DFT results

We ran DFT (LDA) on CaCuIn in P31m and found that its density of states N(E) averaged over approximately EF ± 0.4 eV is 0.571 states/eV per atom. We ran PBEsol+DMFT on ZrRh6Ge4 in P-6m2 and found that its largest persistent d-electron local moment in the paramagnet is 0.045 Bohr magnetons and its highest instantaneous on-site magnetic moment of the d electrons is 1.191 Bohr magnetons. We ran DFT-r2SCAN on a P atom occupying an O lattice site (P_O) (site 3 of 5) in magnesium chromate in C2/m (1/32 substitution) and found that its substitution energy is 4.01 eV. We ran HISS on the (11-20) surface plane of Nb4B2SnGe in P-6m2 (film 8.2 angstroms in thickness) and found that its calculated VBM–CBM gap is 0.00 eV. When a neutral C antisite on the N site (C_N) in Ta2CN in Cmc21 (32-atom host supercell) is calculated with DFT-r2SCAN, the average outward breathing displacement of the defect's nearest neighbours is -0.005 Å and the maximum host-atom displacement is 0.014 Å. We ran DFT-r2SCAN on the (110) surface of Co5Pt4 in I4/mmm (11.1 Å film) and found that its magnetization M is 1.31 μB/atom. When the (10-10) surface plane of MgZnSSe in P63mc (film 3.5 angstroms in thickness) is calculated with DFT-HSE06, the calculated VBM–CBM gap is 3.86 eV. When the (101) surface plane of V8Cr intermetallic in I4/mmm (film 5.6 angstroms in thickness) is calculated with DFT-PBEsol, the surface energy is 3.03 J/m². When a B atom occupying a Sn lattice site (B_Sn) in 4H-tin disulfide (1/8 substitution) is calculated with rVV10, the substitution energy is 2.32 eV. We ran DFT (LDA) on the (10-10) surface plane of hafnium zirconium nitride Hf2Zr3N4 in P-3m1 (film 11.1 angstroms in thickness) and found that its density of states N(E) averaged over approximately EF ± 0.2 eV is 0.567 states/eV per atom. We ran DFT-PBEsol on an Ir atom occupying a vanadium lattice site (Ir_V) in α-zinc orthovanadate (1/4 substitution) (remark: doubtful) and found that its calculated largest spacing between adjacent energy levels near the Fermi level is 1.145 eV. In experiments on undoped Zn3V2O8 (Cmce), the band gap is 2.96 eV (powder, UV-vis absorption edge with integrating sphere). When the (0001) surface plane of Ga3Bi intermetallic in P63/mmc (film 6.9 angstroms in thickness) is calculated with DFT (LDA), the work function is 4.36 eV.